A freestanding sheet of ordered InBr$_{0.5}$I$_{0.5}$ (space group No. 38) (3 layers) was studied in HSE06@PBE, where its calculated min. direct gap equals 1.922 eV.
Within DFT-PBEsol, the (11-20) surface of InAlPAs (space group R3m) (6.2 Å film) is found to have a calculated min. direct gap of 0.502 eV.
Within DFT-PBE, the (100) face of lautite (AsCuS) (11.4 Å film) is found to have a calculated min. direct gap of 0.224 eV.
The (010) face of magnesium zinc oxide MgZn$_{2}$O$_{3}$ (space group No. 44) (19.6 Å film) was studied in HSE06@PBE, where its calculated min. direct gap equals 3.190 eV. As measured, MgZn2O3 (alloy, P63mc) has a band gap of 3.99 eV (film, optical transmission).
The (100) face of lead tin selenide PbSn$_{4}$Se$_{5}$ (space group No. 139) (4.3 Å film) was studied in DFT (LDA), where its calculated min. direct gap equals 1.331 eV.
BiCuOSe (space group No. 129) was studied in DFT (LDA), where its calculated min. direct gap equals 0.195 eV.
Within PBE0@PBE, a freestanding sheet of ordered InSe$_{0.5}$S$_{0.5}$ (space group No. 160) (2 layers) is found to have a calculated min. direct gap of 2.491 eV.
Within HSE06@PBE, a (010)-oriented m-HfO$_{2}$ surface (10.4 Å film) is found to have a calculated min. direct gap of 3.315 eV. When bulk HfO2 (monoclinic, P21/c) is measured, the smallest direct gap is 5.61 eV (powder, 300 K, diffuse reflectance).
a (11$\bar{2}$0)-oriented PbSSnTe surface (space group No. 160) (4.4 Å film) was studied in DFT-PBE, where its calculated min. direct gap equals 1.431 eV.
a (11$\bar{2}$0)-oriented CuPt-ordered Ga$_{0.5}$Al$_{0.5}$As surface (14.0 Å film) was studied in DFT (r2SCAN), where its calculated min. direct gap equals 1.498 eV.
Within DFT (r2SCAN), a (001)-oriented Al$_{4}$GeO$_{8}$ surface (space group No. 12) (15.1 Å film) is found to have a calculated min. direct gap of 2.779 eV.
a (10$\bar{1}$0)-oriented wurtzite CdSe surface (space group No. 186) (11.2 Å film) was studied in HSE06@PBE, where its calculated min. direct gap equals 1.944 eV. In the lab, bulk CdSe (P63mc) shows a band gap of 1.8 eV (0 K).
ordered Sr$_{0.25}$Ca$_{0.75}$O (space group No. 12) was studied in DFT-PBEsol, where its calculated min. direct gap equals 3.673 eV.
Within DFT-PBE, Pb4SnSe5 (space group R-3m) is found to have a calculated min. direct gap of 0.235 eV.
Within DFT-PBEsol, a (11$\bar{2}$0)-oriented ordered Ga$_{0.5}$Al$_{0.5}$As$_{0.5}$Sb$_{0.5}$ surface (space group No. 156) (4.2 Å film) is found to have a calculated min. direct gap of 1.608 eV.
Within DFT-PBE, GeSc2SeTe3 (space group Imm2) is found to have a calculated min. direct gap of 0.404 eV.
Within r2SCAN+rVV10, ordered WS$_{1.5}$Se$_{0.5}$ (space group No. 8) is found to have a calculated min. direct gap of 1.665 eV.
A freestanding sheet of AlFO (space group No. 59) (3 layers) was studied in r2SCAN+D4, where its calculated min. direct gap equals 6.442 eV.
Within hybrid DFT (HSE06), a freestanding sheet of Sb$_{2}$SeTe$_{2}$ (space group No. 160) (1 layer) is found to have a calculated min. direct gap of 1.165 eV. Experiment gives bulk Sb2SeTe2 (alloy, R-3m) a band gap of 0.42 eV (98 K, FTIR).
Within HSE06@PBE, the (110) face of orthorhombic tridymite (O$_{2}$Si) (space group No. 20) (4.4 Å film) is found to have a calculated min. direct gap of 7.234 eV. Experimentally, bulk O2Si (P42/mnm) has an optical gap of 8.75 eV (single crystal, 290 K, optical absorption threshold).
The (110) surface of chalcopyrite CuInS2 (space group I-42d) (3.9 Å film) was studied in HSE03, where its calculated min. direct gap equals 2.250 eV. Experiment gives bulk CuInS2 (tetragonal, I-42d) a band gap of 1.5 eV (direct).
A freestanding sheet of HfSSe (space group No. 8) (2 layers) was studied in GLLB-SC, where its calculated min. direct gap equals 1.842 eV.
a (11$\bar{2}$0)-oriented ordered Ga$_{0.5}$Al$_{0.5}$N surface (space group No. 156) (7.9 Å film) was studied in PBEsol+D3, where its calculated min. direct gap equals 2.203 eV.
Within HSE06@PBE, ordered GaSe$_{0.5}$S$_{0.5}$ (space group No. 156) is found to have a calculated min. direct gap of 2.087 eV.
A sheet of SnBiSbTe4 (space group R3m) (1 layer) was studied in rev-vdW-DF2, where its calculated min. direct gap equals 0.879 eV.
Within DFT-PBE, a (001)-oriented HILi$_{2}$O surface (space group No. 62) (9.9 Å film) is found to have a calculated min. direct gap of 3.730 eV.
A freestanding sheet of beta-OPb (3 layers) was studied in PBE0@PBE, where its calculated min. direct gap equals 4.208 eV. In experiments on bulk OPb (P4/nmm), the smallest direct gap is 2.84 eV (300 K, optical absorption).
Within HSE06@PBE, a (10$\bar{1}$0)-oriented wurtzite CSi surface (5.3 Å film, hydrogen-capped) is found to have a calculated min. direct gap of 4.577 eV. When bulk CSi (cubic, F-43m) is measured, the smallest direct gap is 6.0 eV (300 K).
Within hybrid DFT (HSE06), a (010)-oriented O$_{7}$Sc$_{2}$SiTi surface (space group No. 8) (13.0 Å film) is found to have a calculated min. direct gap of 5.656 eV.
Within DFT (LDA), the (11$\bar{2}$0) face of lead cadmium telluride PbCdTe$_{2}$ (space group No. 166) (9.0 Å film) is found to have a calculated min. direct gap of 0.800 eV.
The (010) surface of Al5PAs3Sb (space group Imm2) (8.2 Å film) was studied in DFT-PBE, where its calculated min. direct gap equals 1.186 eV.
a (101)-oriented Bi$_{2}$O$_{2}$Se surface (space group No. 139) (7.4 Å film) was studied in DFT (r2SCAN), where its calculated min. direct gap equals 2.212 eV.